Simulation summary

compound, symmetry, case, measured, functional, remark, result
HfPt2Al, Fm-3m, -, -, GW (G0W0@PBEsol), -, average DOS within approximately ±0.2 eV of the Fermi level 0.510 states/eV per atom; average v_F 6.668 10⁵ m/s
In3PAs2, P4/mmm, in the In3PSb2 lattice, -, HSE, -, average DOS within approximately ±0.2 eV of the Fermi level 0.498 states/eV per atom
Pt2NiPdGe2, P-4m2, -, -, LDA, -, average DOS within approximately ±0.2 eV of the Fermi level 0.182 states/eV per atom
HfZrOsCo, F-43m, -, -, WC, -, average DOS within approximately ±0.2 eV of the Fermi level 0.468 states/eV per atom; average v_F 4.151 10⁵ m/s; spin polarization near the Fermi level 48.96 %; highest spin moment of any atom 1.097 μ_B
AgCu4NiSn2, Pm, "(010)-plane biaxial strain: +2%, cell clamped out of plane", -, WC, -, average DOS within approximately ±0.2 eV of the Fermi level 0.406 states/eV per atom; energy relative to the unstrained structure 9.491 meV atom⁻¹; average of the two in-plane principal stresses (tension taken as positive) 4.850 GPa
Ti2ZrSe5Te, P3m1, (0001) in-plane biaxial strain of -1.5%, -, LDA, -, average DOS within approximately ±0.2 eV of the Fermi level 0.300 states/eV per atom
NdCuPb, P6_3/mmc, -, -, HSE, not the ground state, average DOS within approximately ±0.2 eV of the Fermi level 0.181 states/eV per atom; spin polarization near the Fermi level 38.17 %; highest spin moment of any atom 3.066 μ_B
Y2GaAl4Si, Amm2, -, -, r²SCAN, -, average DOS within approximately ±0.2 eV of the Fermi level 0.221 states/eV per atom
Nb3Ag, Pm-3n, -, -, HSE, -, average DOS within approximately ±0.2 eV of the Fermi level 1.261 states/eV per atom
LiAg6Al, P4/mmm, -, -, r²SCAN, doubtful, average DOS within approximately ±0.2 eV of the Fermi level 0.225 states/eV per atom
MgY2, I4/mmm, (100) in-plane biaxial strain of +2.25%, -, LDA, -, average DOS within approximately ±0.2 eV of the Fermi level 1.480 states/eV per atom; average v_F 2.113 10⁵ m/s; energy relative to the unstrained structure 6.016 meV atom⁻¹; average of the two in-plane principal stresses (tension taken as positive) 1.367 GPa
WRu8, I4/mmm, -, -, rev-vdW-DF2, -, average DOS within approximately ±0.2 eV of the Fermi level 1.091 states/eV per atom
Ti2ScN, R3m, -, -, HSE, -, average DOS within approximately ±0.2 eV of the Fermi level 0.554 states/eV per atom; average v_F 3.132 10⁵ m/s
Ti3Ni, I4/mmm, -, -, GGA-PBEsol, -, average DOS within approximately ±0.2 eV of the Fermi level 1.460 states/eV per atom
UCu2Si2, P4/nmm, -, "UCu2Si2 (I4/mmm): ordered moment = 2 μB (for U, neutron powder diffraction)", r²SCAN, -, average DOS within approximately ±0.2 eV of the Fermi level 0.676 states/eV per atom; spin polarization near the Fermi level 53.68 %; highest spin moment of any atom 2.290 μ_B
PtAu5, P-62m, -, -, GGA-PBEsol, -, average DOS within approximately ±0.2 eV of the Fermi level 0.333 states/eV per atom
Hf2CSb, P63/mmc, -, -, optPBE-vdW, -, average DOS within approximately ±0.2 eV of the Fermi level 0.476 states/eV per atom
LiRuSi2O6, R3, -, -, vdW-DF2, -, average DOS within approximately ±0.2 eV of the Fermi level 0.436 states/eV per atom; spin polarization near the Fermi level -96.91 %; highest spin moment of any atom 0.749 μ_B
Mo6AlSi, P4/mmm, -, -, LDA, -, average DOS within approximately ±0.2 eV of the Fermi level 0.863 states/eV per atom
GaSnBi, I4mm, "(100)-plane biaxial strain: +1%, cell clamped out of plane", -, SCAN, -, average DOS within approximately ±0.2 eV of the Fermi level 0.495 states/eV per atom; average v_F 11.04 10⁵ m/s
dimanganese nitride, Pnnm, (001) in-plane biaxial strain of +1%, "unstrained Mn2N (ξ-Fe2N type, Pbcn): ordered moment = 1.4 μB (for Mn, 230 K, neutron diffraction)", MS0, -, average DOS within approximately ±0.2 eV of the Fermi level 0.452 states/eV per atom; spin polarization near the Fermi level -1.46 %; highest spin moment of any atom 2.493 μ_B; energy relative to the unstrained structure 1.388 meV atom⁻¹; average of the two in-plane principal stresses (tension taken as positive) 4.189 GPa
MoRu4Ge3, I4/mmm, -, -, PBEsol+SOC, -, average DOS within approximately ±0.2 eV of the Fermi level 0.809 states/eV per atom; highest spin moment of any atom 1.011 μ_B; maximum on-site orbital magnetic moment (absolute value) 0.030 μ_B
Sc2ZnSb4, P-4m2, (001) in-plane biaxial strain of -1.6%, -, GGA-PBEsol, "doubtful: the k-mesh, or the interpolation on it, may be too coarse", average DOS within approximately ±0.2 eV of the Fermi level 0.321 states/eV per atom
AgAuS2, C2/m, (010) in-plane biaxial strain of +2.25%, -, r²SCAN-L, -, average DOS within approximately ±0.2 eV of the Fermi level 0.087 states/eV per atom